Computed values

formula, symmetry, system, method, remark, result, observed
B1 ScP, -, "(0 0 1) surface, 10.6-Å-thick slab", DFT (PBE), -, mean nearest-neighbour distance 2.617 Å; film thickness (nucleus to nucleus) 8.133 Å; smallest interatomic separation 2.576 Å, -
SnBiSbTe4, R3m, "sheet, 1 layer", DFT (PBE), -, "calculated direct gap Eg,dir 0.884 eV", -
VTiCN, R3m, "O substituting for N, 25% O", DFT (PBEsol), -, average DOS within approximately ±0.4 eV of the Fermi level 0.364 states/eV per atom, -
hexagonal-diamond Ge, P63/mmc, -, DFT (PBEsol), -, cell parameter a 4.007 Å; unit cell dimension c 6.600 Å; crystal density 5.257 g/cm³; mean nearest-neighbour distance 2.457 Å; minimum pair distance r_min (H atoms omitted) 2.457 Å, "Ge (P63/mmc): a = 3.986, c = 6.577 Å (nanostructure, synchrotron X-ray diffraction); Ge (fcc, Fd-3m): density = 5.32 g/cm³ (293 K)"
PbAl2SnO6, No. 146, -, DFT (PBE), -, elastic stiffness coefficient c13 62.12 GPa; elastic stiffness coefficient c33 249.5 GPa; elastic stiffness coefficient c44 54.55 GPa; Voigt-Reuss-Hill Poisson ratio ν_VRH 0.288, -
ordered In0.5Al0.5N, No. 156, "(11-20) surface, 6.6-Å-thick slab", DFT (PBEsol), -, E_vac − E_VBM 5.40 eV, -
HfZrTi2O8, No. 1, -, GW (G0W0 from PBE), -, calculated bandgap 4.65 eV, -
ordered GaTe0.25Se0.75, No. 156, "As_Se (site 1 of 3), doped at 1 in 12, biaxially strained by +2.4% in the (0001) plane", r2SCAN+rVV10, doubtful: it includes the strain energy of another functional's geometry, ΔE_sub 1.19 eV, -